Calculated properties

| crystal | symmetry | system | theory | remark | volume [Å³/atom] | experiment |
|---|---|---|---|---|---|---|
| α-Al$_{4}$SiC$_{4}$ | - | under 4.5 GPa pressure | HSE06 | - | 11 | Al4SiC4 (P63mc) at ambient pressure: volume = 11.20 Å³/atom (298 K, diffraction) |
| CoPt$_{4}$ | I4/mmm, no. 139 | - | PBEsol | - | 14 | - |
| Nb$_{7}$Si | I4/mmm, no. 139 | - | LDA | - | 17 | - |
| PbSiP2 | I-42d | - | rSCAN | - | 23 | - |
| Fe3Co4Pt3 | P3m1 | - | MACE-MPA-0 (machine-learned potential) | - | 13 | - |
| Mo5Al2C2N | R-3m | at 5 GPa | r2SCAN | - | 12 | - |
| Nb4CrMn3 | P4/mmm | - | PBEsol | - | 14 | - |
| Pd$_{8}$Al | I4/mmm, no. 139 | under 6 GPa pressure | GFN1-xTB (tight binding) | - | 15 | - |
| MgHgZn$_{4}$Te$_{6}$ | P3m1, no. 156 | - | PBEsol | - | 30 | - |
| hollandite-type MnO$_{2}$ | - | - | PBEsol | not the ground state | 11 | volume = 11.43 Å³/atom (diffraction) |
| Mg$_{3}$Cd$_{3}$Se$_{4}$Te$_{2}$ | P3m1, no. 156 | - | HSE06 | - | 30 | - |
| CF5NS2 | P-1 | at 3 GPa | r2SCAN+D3(BJ) | - | 12 | CF5NS2 (P-1) at ambient pressure: volume = 15.72 Å³/atom (diffraction) |